crystal; symmetry; case; measured; theory; remark; result
BiTaO4; Cm; (010) surface, 7.9 Å film; -; r2SCAN meta-GGA; -; specific surface energy 0.6 J/m²
Hf₃BSe₃; P2₁/m, no. 11; -; -; GGA-PBEsol; -; cell volume per atom 19 Å³ per atom
Sr2FeO3; Immm; (001) surface, 12.4 Å film; -; r2SCAN meta-GGA; -; "near-Fermi-level density of states (DOS, window half-width ≈ 0.2 eV) 0.117 states/eV per atom; spin polarization near the Fermi level 20.96 %; largest on-site spin moment 3.455 Bohr magnetons"
InAlBSb₃; Imm2, no. 44; -; -; PET-MAD-S 1.6 (machine-learned potential); -; min. optical phonon freq. at Γ (imag. as negative) 48.09 1/cm
IrRhZn₄Si₂(112̄0); P6̄m2, no. 187; 10.1 Å slab; -; r2SCAN+SOC; -; near-Fermi-level density of states (DOS, window half-width ≈ 0.2 eV) 0.297 states/eV per atom
BiSO; I4/mmm, no. 139; neutral O vacancy, 30 atoms/cell; -; HSE06 hybrid DFT; -; "calculated max. energy gap near E_F 0.899 eV; calculated energy separation between the highest filled and lowest empty states 0.899 eV"
RuCoCuAl(1 1 0); F4̄3m, no. 216; 6.1 Å slab; -; PBEsol+DMFT; -; "largest screened d-shell local moment in the paramagnetic phase 1.116 Bohr magnetons; largest instantaneous d-shell magnetic moment 1.653 Bohr magnetons; m*/m_band 2.176"
dititanium carbide; P6̄2m, no. 189; -; -; HSE06 hybrid DFT; -; near-Fermi-level density of states (DOS, window half-width ≈ 0.4 eV) 0.407 states/eV per atom
CsZnAgS₂; Cmme, no. 67; -; -; GGA-PBEsol; doubtful; CBM effective mass 0.36 m₀
WSi(1 1 0); P4/nmm, no. 129; 11.2 Å slab; -; r2SCAN meta-GGA; -; near-Fermi-level density of states (DOS, window half-width ≈ 0.2 eV) 0.422 states/eV per atom
SnGe4; Cm; neutral Ge vacancy (site 6 of 8), 30-atom cell, Ge-rich; -; r2SCAN+rVV10; doubtful: it includes the strain energy of another functional's geometry; E_form 2.1 eV
boron monoselenide; -; Al incorporated on the B sublattice in a sheet, 1 of 32 replaced; -; r2SCAN meta-GGA; -; "calculated max. energy gap near E_F 2.844 eV; calculated energy separation between the highest filled and lowest empty states 2.844 eV"
LaScNi₂Sn₂; C2/m, no. 12; neutral C at an interstitial site, 24 atoms/cell; -; rev-vdW-DF2; -; near-Fermi-level density of states (DOS, window half-width ≈ 0.4 eV) 0.616 states/eV per atom
Sc₃Ru₂Co(1 0 1); P4/mmm, no. 123; 11.9 Å slab; -; HSE06 hybrid DFT; doubtful: it includes the strain energy of another functional's geometry; specific surface energy 2.4 J/m²
AlGa₃Te₁₀; P1, no. 1; -; -; PET-OMAD-S+D3(BJ) (machine-learned potential); -; formation energy from the elements -0.2 eV/atom
AgGeTaO₅; C2/c, no. 15; Na incorporated on the Ag sublattice, 1 of 4 replaced; -; r2SCAN meta-GGA; -; substitution energy E_sub -3.5 eV
SrCaZn₂Si₂(112̄0); P3̄m1, no. 164; 6.3 Å slab; -; GGA-PBEsol; -; near-Fermi-level density of states (DOS, window half-width ≈ 0.2 eV) 0.583 states/eV per atom
CsRb₃Sr₄Sb₄; I4mm, no. 107; -; -; HSE06 hybrid DFT; -; calculated electronic band gap 1.7 eV
Hg₅ZnS₆; P3m1, no. 156; neutral S vacancy (site 2 of 6), 36 atoms/cell; -; r2SCAN meta-GGA; -; "average outward displacement of the defect's nearest neighbors -0.192 Å; maximum change in position of a host atom 0.937 Å"
half-Heusler TaCoSn; F-43m; -; -; GGA-PBEsol; -; static dielectric constant ε_0 31
Co₂AuSn₄; R3̄m, no. 166; -; -; r2SCAN meta-GGA; -; near-Fermi-level density of states (DOS, window half-width ≈ 0.4 eV) 0.547 states/eV per atom
HfTeSe₄; C2/m, no. 12; neutral Te vacancy, 36-atom simulation cell, with respect to the elemental phases; -; PET-OMAD-S+D3(BJ) (machine-learned potential); doubtful: the cell, or its vacuum, may be too small for this result; E_form 1.1 eV
In2Ga2PAs3; P1; Mg substituting for In (site 1 of 4), 1 in 8; -; GGA-PBEsol; doubtful: it relaxed to a cell whose proportions differ from the given one's by over 8%; calculated energy separation between the highest filled and lowest empty states 0.000 eV
enargite-type copper selenophosphate; -; Si incorporated on the P sublattice, 1 of 4 replaced; Cu3PSe4 (Pmn21): optical gap = 1.4 eV (at room temperature, by diffuse reflectance, on a powder); r2SCAN-L; -; "calculated max. energy gap near E_F 0.465 eV; calculated energy separation between the highest filled and lowest empty states 0.000 eV"
Ta₂Co₃Au₂(0001); R3̄m, no. 166; 6.6 Å slab; -; GGA-PBEsol; -; specific surface energy 1.5 J/m²
Mg₃ZrCu₄; R3̄m, no. 166; Mo incorporated on the Zr sublattice, 1 of 4 replaced; -; GGA-PBEsol; -; substitution energy E_sub 1.6 eV
Ga2SnI6; R3; sheet, 2 layers; -; r2SCAN+D3(BJ); -; ionisation energy 6.0 eV
ZrTiVN4; Cmc21; -; -; r2SCAN meta-GGA; doubtful: the cell and its end members may not have kept one structure; mixing enthalpy with respect to Cmcm ZrTi₂N₄ and Cmcm ZrV₂N₄ -12.37 meV atom⁻¹
Co; Fm-3m; (110) surface, 8.6 Å film; Co (Fm-3m): mean surface energy = 2.282 J/m² (high temperature, near melting point); GGA-PBEsol; -; specific surface energy 2.9 J/m²
CaMg₅Ga₂; Immm, no. 71; -; -; SevenNet-0 (machine-learned potential); doubtful: it relaxed to a cell whose proportions differ from the given one's by over 8%; min. optical phonon freq. at Γ (imag. as negative) 76.77 1/cm
HfWMo₂Si₈; Cmmm, no. 65; neutral Si vacancy (next to 1 Hf, 4 Mo and 5 Si), 24-atom simulation cell, with respect to the elemental phases; -; r2SCAN meta-GGA; -; E_form 2.7 eV
AgCu₂Al(0 0 1); Pmmn, no. 59; 14.0 Å slab; -; vdW-DF-C09; -; electron work function 4.3 eV